First-principles data

With PBEsol, we obtain for cubic chromium silicide (Cr3Si) in Fm-3m, cubic a bulk modulus of 231 GPa.

Calculations on CoPtNi2 in R3m with PET-OMat-S (machine-learned potential) yield a bulk modulus of 206 GPa.

Calculations on MnFePt3Ni3 in P-4m2 with MACE-MPA-0 (machine-learned potential) yield a bulk modulus of 211 GPa.

With PBEsol, we obtain for cubic sodium manganese fluoride (Na2MnF6) in Fm-3m, cubic a bulk modulus of 29 GPa.

Calculations on trigonal Al3PAsSb in P3m1, trigonal with r2SCAN yield a bulk modulus of 71 GPa.

Calculations on TaIrNi in Pnma with PBEsol yield a bulk modulus of 270 GPa.

With PET-OMat-S (machine-learned potential), we obtain for tetragonal potassium gadolinium iridium selenide (KGdIr2Se6) in P4/mmm, tetragonal a bulk modulus of 79 GPa.

Calculations on Na2LiClBr2 in P3m1 with PET-MAD-S 1.6 (machine-learned potential) yield a bulk modulus of 25 GPa.

With r2SCAN, we obtain for trigonal ordered In0.5Ga0.5As in P3m1, trigonal a bulk modulus of 63 GPa.

Calculations on tetragonal TiBaO2S in P4/mmm, tetragonal with MACE-MPA-0+D3(BJ) (machine-learned potential) yield a bulk modulus of 122 GPa.

With optB88-vdW, we obtain for cubic Co-Ti compound CoTi2 in Fm-3m, cubic a bulk modulus of 139 GPa.

Calculations on trigonal ordered Ta0.5Nb0.5N in P3m1, trigonal with PET-MAD-S 1.6 (machine-learned potential) yield a bulk modulus of 239 GPa.

Calculations on cubic lithium magnesium fluoride (LiMgF3) in Pm-3m, cubic with SevenNet-l3i5 (machine-learned potential) yield a bulk modulus of 66 GPa.

Calculations on PdFe in R-3m with MACE-MPA-0 (machine-learned potential) yield a bulk modulus of 164 GPa.

Calculations on Cd2ZnTe3 in I-4m2 with PBEsol yield a bulk modulus of 44 GPa.

With SCAN, we obtain for SrAl2ZrO6 in P4/mmm a bulk modulus of 220 GPa.

Calculations on AuAg in R-3m with LDA yield a bulk modulus of 161 GPa.

With SevenNet-0+D3(BJ) (machine-learned potential), we obtain for rhombohedral indium scandium oxide (InScO3) in R3m, rhombohedral a bulk modulus of 162 GPa.

With PET-OMat-S (machine-learned potential), we obtain for rhombohedral Zr3Si3N8 in R3, rhombohedral a bulk modulus of 146 GPa.

Calculations on wurtzite GaAs in P63mc with SevenNet-0 (machine-learned potential) yield a bulk modulus of 58 GPa. In experiments on GaAs (zincblende, F-43m), the bulk modulus is 75.3 GPa.

Calculations on orthorhombic indium gallium antimonide (In2GaSb3) in Imm2, orthorhombic with PET-OMat-S (machine-learned potential) yield a bulk modulus of 38 GPa.

With MACE-MPA-0 (machine-learned potential), we obtain for monoclinic Ni-Pd compound Ni3Pd in C2/m, monoclinic a bulk modulus of 192 GPa.

Calculations on tetragonal AlAsO4 in I-4, tetragonal with vdW-DF-C09 yield a bulk modulus of 25 GPa. In the lab, AlAsO4 (low-quartz type, P3121) shows a bulk modulus of 36 GPa (single crystal, single-crystal X-ray diffraction in diamond-anvil cell).

With SevenNet-0 (machine-learned potential), we obtain for tetragonal Ru-Co-Al compound RuCoAl2 in P4/mmm, tetragonal a bulk modulus of 194 GPa.

With PBEsol, we obtain for Cd2MgF6 in P-3m1 a bulk modulus of 107 GPa.

With PBE, we obtain for cubic V-Zn compound VZn3 in Pm-3m, cubic a bulk modulus of 124 GPa.

With rev-vdW-DF2, we obtain for CdCl2-type MnCl2 (constrained to the CdCl2 lattice) a bulk modulus of 12 GPa. When unstrained MnCl2 (R-3m) is measured, the bulk modulus is 17.8 GPa.

Calculations on monoclinic tin lead silicide (SnPbSi) in Cm, monoclinic with PET-MAD-S 1.6 (machine-learned potential) yield a bulk modulus of 46 GPa.

With PET-OMat-S (machine-learned potential), we obtain for trigonal Ag-Ni-Sn compound AgNiSn2 in P-3m1, trigonal a bulk modulus of 71 GPa.

With PBE, we obtain for purple plague (Al2Au) a bulk modulus of 102 GPa.

With PBE, we obtain for Sc3InN4 in Pm-3m (remark: doubtful) a bulk modulus of 188 GPa.

Calculations on tetragonal Y-Mn-Bi compound YMnBi2 in I4/mmm, tetragonal with MACE-MPA-0 (machine-learned potential) yield a bulk modulus of 57 GPa.